Calculated properties

Within GW (G0W0 from PBEsol), Bi2CaMg2 (P-3m1, no. 164) (-1% uniaxial strain parallel to [1-100]) is found to have a calculated bandgap of 1.09 eV. zinc-blende OZn was studied in r2SCAN+D3(BJ)-ATM+SOC, where its calculated bandgap equals 1.11 eV. In the lab, it shows a band gap of 3.27 eV (zinc blende). Al2LaO6Y (P4/mmm, no. 123) (+1.6% [001] uniaxial strain, lateral dimensions fixed) was studied in DFT-PBE, where its calculated bandgap equals 3.01 eV. Within PBE0@PBE, cubic perovskite BaO3Zr (6 GPa) is found to have a calculated bandgap of 5.77 eV. In experiments on BaO3Zr (perovskite, Pm-3m) at ambient pressure, the band gap is 5.0 eV (powder, optical spectroscopy). Al2Mn3Nb3 (R3m, no. 160) was studied in DFT-PBEsol, where its calculated bandgap equals 0.00 eV. Within GW (G0W0 from PBE), GaInS2 (P6_3mc, no. 186) is found to have a calculated bandgap of 1.91 eV. MoTe8W3 (P-6m2, no. 187) ((0001)-plane biaxial strain: +1.5%) was studied in rev-vdW-DF2, where its calculated bandgap equals 0.66 eV. YLuTa2O8 (C2) (+2.4% biaxial strain in the (001) plane, other dimensions held) was studied in HSE06@PBE, where its calculated bandgap equals 6.07 eV. AuS2Y (P3m1, no. 156) was studied in DFT-r2SCAN, where its calculated bandgap equals 0.23 eV. tetragonal SrZrO3 (I4/mcm) (-3% uniaxial strain along [110]) was studied in DFT-r2SCAN, where its calculated bandgap equals 4.16 eV. Within DFT-PBEsol, Ba3O9SnTa2 (P-3m1, no. 164) is found to have a calculated bandgap of 1.46 eV. cubic O3SnTi (constrained to the PbTiO3 lattice) was studied in DFT-HSE06, where its calculated bandgap equals 2.02 eV. As measured, unstrained O3SnTi (R-3) has a band gap of 1.82 eV (powder, diffuse reflectance). Within DFT-PBEsol, antiperovskite Cr3GaN (+3% uniaxial strain parallel to [111]) is found to have a calculated bandgap of 0.00 eV. Within LDA (VWN), CaO2Sr (Pnma, no. 62) is found to have a calculated bandgap of 3.08 eV. Within PBE0, AlBNP (P-6m2, no. 187) is found to have a calculated bandgap of 1.91 eV. Within DFT-PBE, CuLi2P (Fm-3m, no. 225) is found to have a calculated bandgap of 0.00 eV. Within DFT-HSE06, AlB2GaN4 (Pmm2, no. 25) is found to have a calculated bandgap of 3.78 eV. Within PBE+D3(BJ), MoS2Se2W (P-6m2, no. 187) ((0001)-plane biaxial strain: +0.5%) is found to have a calculated bandgap of 0.82 eV. Experiment gives MoS2Se2W (alloy, P63/mmc) an optical gap of 1.74 eV (nanostructure, UV-Vis absorbance). NbSe5Ta (Cmcm, no. 63) was studied in HSE03, where its calculated bandgap equals 0.00 eV. C16 NiZr2 ((001)-plane biaxial strain: +2%) was studied in DFT-PBE, where its calculated bandgap equals 0.00 eV. Experimentally, unstrained NiZr2 (I4/mcm) has a band gap of 0 eV (a metal, no gap). InN4Sc2Y (Pmm2, no. 25) was studied in HSEsol, where its calculated bandgap equals 1.73 eV. Mg3O4Zn (Pm-3m, no. 221) (-1.2% uniaxial strain parallel to [111]) was studied in HSE06@PBE, where its calculated bandgap equals 4.25 eV. GePdPtSi (Pmn2_1, no. 31) was studied in DFT-r2SCAN, where its calculated bandgap equals 0.00 eV. Within DFT-PBE, an atomically thin sheet of NbSSe3Sn (constrained to the VSnSSe3 lattice) is found to have a calculated bandgap of 0.00 eV.